| Compound | Space group | experiment | Theory | Result |
|---|---|---|---|---|
| cubic CaTiO3 | No. 221 | CaTiO3 (Pnma): shear modulus 106 GPa (ultrasonic interferometry) | rigid-ion Morse (force field) | Hill shear modulus 105.1 GPa; Hill-averaged Young's modulus 263.4 GPa; elastic tensor component C11 290.4 GPa; elastic tensor component C12 121.8 GPa; elastic tensor component C44 121.7 GPa |
| YHf2B6 | No. 166 | - | PET-OMAD-S (machine-learned potential) | Hill shear modulus 192.2 GPa; Hill-averaged Young's modulus 440.9 GPa; frequency of the highest optical mode at Γ in the computed cell 753.2 cm^-1; alloy formation enthalpy from the P6/mmm parent compounds YB2 and HfB2 7.651 meV/atom; ν_VRH 0.147; speed of sound (longitudinal, polycrystalline) 7.151 km s⁻¹ |
| ordered Bi2S0.5Se2.5 | No. 12 | - | PET-OMat-S+D3(BJ) (machine-learned potential) | Hill shear modulus 18.47 GPa; Hill-averaged Young's modulus 47.33 GPa |
| TiMoCo2Si2 | No. 31 | - | SevenNet-0 (machine-learned potential) | Hill shear modulus 53.33 GPa; Hill-averaged Young's modulus 147.8 GPa; ν_VRH 0.385; speed of sound (longitudinal, polycrystalline) 6.462 km s⁻¹; polycrystalline shear wave velocity 2.791 km s⁻¹; θD from the mean sound velocity 400.8 K |
| YLuO3 | R3c | - | DFT-PBEsol | Hill shear modulus 68.77 GPa; Hill-averaged Young's modulus 179.5 GPa; frequency of the highest optical mode at Γ in the computed cell 597.2 cm^-1; alloy formation enthalpy from the R-3c parent compounds Y2O3 and Lu2O3 -1.762 meV/atom; ν_VRH 0.305; speed of sound (longitudinal, polycrystalline) 5.720 km s⁻¹ |
| Au3SbS3 | No. 161 | - | SevenNet-l3i5 (machine-learned potential) | Hill shear modulus 10.10 GPa; Hill-averaged Young's modulus 25.97 GPa; elastic tensor component C11 30.26 GPa; elastic tensor component C12 10.93 GPa; elastic tensor component C13 17.30 GPa; elastic tensor component C33 32.28 GPa |
| Fe3Pt4Ni5 | No. 47 | - | MACE-MPA-0 (machine-learned potential) | Hill shear modulus 93.49 GPa; Hill-averaged Young's modulus 244.6 GPa; ν_VRH 0.308 |
| Al4As3P | P-43m | - | GFN1-xTB (tight binding) | Hill shear modulus 30.42 GPa; Hill-averaged Young's modulus 79.49 GPa; frequency of the highest optical mode at Γ in the computed cell 386.2 cm^-1; alloy formation enthalpy from the F-43m parent compounds AlP and AlAs -20.06 meV/atom; ν_VRH 0.306; Vickers hardness predicted by an empirical model 4.594 GPa |
| Hf2Al3NbC6 | C2 | - | MACE-MPA-0 (machine-learned potential) | Hill shear modulus 101.2 GPa; Hill-averaged Young's modulus 258.5 GPa; frequency of the highest optical mode at Γ in the computed cell 659.8 cm^-1; alloy formation enthalpy from the C2/m parent compounds Hf5NbC6 and Al5NbC6 61.50 meV/atom; ν_VRH 0.277; speed of sound (longitudinal, polycrystalline) 6.674 km s⁻¹ |
| ordered Bi2Sb2Te1.5Se1.5 | No. 8 | - | PET-OMAD-S+D3(BJ) (machine-learned potential) | Hill shear modulus 19.44 GPa; Hill-averaged Young's modulus 51.63 GPa; frequency of the highest optical mode at Γ in the computed cell 163.1 cm^-1; alloy formation enthalpy from the C2/m parent compounds Bi8Te3Se3 and Sb8Te3Se3 1.341 meV/atom |
| GaBP2 | No. 156 | - | MACE-MPA-0 (machine-learned potential) | Hill shear modulus 46.19 GPa; Hill-averaged Young's modulus 119.0 GPa; elastic tensor component C11 132.0 GPa; elastic tensor component C12 57.20 GPa; elastic tensor component C13 62.04 GPa; elastic tensor component C33 248.7 GPa |
| ordered In0.5Ga0.5Sb | No. 8 | - | MACE-MPA-0 (machine-learned potential) | Hill shear modulus 16.19 GPa; Hill-averaged Young's modulus 42.83 GPa |